Simulation summary

| crystal | symmetry | case | theory | remark | result | expt. |
|---|---|---|---|---|---|---|
| Cu6AlSn | Pmm2 | - | PBEsol | - | mean atomic volume 12.9 Å3/atom | - |
| Cu4Mn2Sc3Si6 | Immm, #71 | - | PBE | - | E_f -0.41 eV per atom | - |
| TiSnPb2S6 | Pm, #6 | - | r²SCAN | doubtful: it includes the strain energy of another functional's geometry | E_f -0.76 eV per atom | - |
| NiAs-type CrTe | P63/mmc | - | LDA | - | total magnetic moment per atom 1.87 Bohr magnetons per atom | saturation moment per atom 1.2 μB (hexagonal pyrrhotite structure, 0 K) |
| hexagonal boron nitride | - | -2% [11-20] uniaxial strain | LDA | - | mean atomic volume 8.5 Å3/atom | unstrained BN (P63/mmc): volume 9.04 Å³/atom (diffraction) |
| Cu3Au-type Ni3Mn | - | +1% [111] uniaxial strain | PBE | - | density of states N(E) averaged over approximately E_F ± 0.2 eV 1.003 states/eV per atom; spin polarisation near the Fermi level -0.48 %; highest spin moment of any atom 3.257 μ_B; E_strained − E_unstrained 1.102 meV per atom; uniaxial stress (tension positive) 3.047 GPa | unstrained Ni3Mn (Cu3Au type, ordered, Pm-3m): ordered moment 3.18 μB (for Mn, 298 K, neutron diffraction) |
| ThCr2Si2-type Co2LaP2 | - | biaxial ε_∥ = +1%, (110) plane | SevenNet-l3i5 (machine-learned potential) | - | mean atomic volume 16.2 Å3/atom | - |
| MnAgF3 | Pm-3m, #221 | - | r²SCAN | not the ground state; doubtful: it includes the strain energy of another functional's geometry | E_f -2.15 eV per atom | - |
| RhAl (rhodium aluminide) | Pm-3m, #221 | same cell size and shape as NiAl | PBE+SOC | without LO-TO splitting | highest optical phonon frequency at Γ 348 cm⁻¹ | - |
| CdMn2ZnTe4 | Cm | +2% biaxial strain in the (001) plane | PBEsol | - | highest spin moment of any atom 4.281 μ_B; E_strained − E_unstrained 3.646 meV per atom; avg. in-plane stress (+ = tension) 1.006 GPa | - |
| Al3PAs2 | P3m1, #156 | - | PBE | - | elastic constant C13 35.88 GPa; elastic constant C33 144.8 GPa; elastic constant C44 37.20 GPa; polycrystalline Poisson's ratio ν (Hill average) 0.256; empirical-model Hv 6.360 GPa; aggregate compressional wave velocity V_P 6.327 km s⁻¹ | - |
| tetragonal BaTiO3 | P4mm | - | PBE+SOC | - | calculated E_g^dir 2.253 eV | smallest direct gap 3.05 eV (tetragonal, single crystal, 298 K, from k^2 extrapolation, optical absorption edge) |
| Rh3Ru | P63/mmc, #194 | - | PBE | - | calculated band-gap energy 0.00 eV | - |
| AlInPAs | Pmm2, #25 | applied [100]–[010] shear of +1.8% | PBEsol | - | orientationally averaged effective hole mass (harmonic average) 0.185 mₑ; E_strained − E_unstrained 0.608 meV per atom; tangential stress 0.447 GPa | - |
| hexagonal zinc(II) selenide | - | biaxial ε_∥ = +0.75%, (0001) plane | PBEsol | doubtful | average high-frequency dielectric constant 7.265; n_∞ (orientational average) 2.695 | unstrained ZnSe (F-43m): electronic permittivity 5.7, refractive index 2.41 (infrared) |
| TiTaNbN3 | C2/c | - | PET-MAD-S 1.6 (machine-learned potential) | - | highest phonon frequency at q = 0 for the cell used in the calculation 584.9 cm⁻¹; E − E(Imm2 ordering) -2.818 meV per atom | - |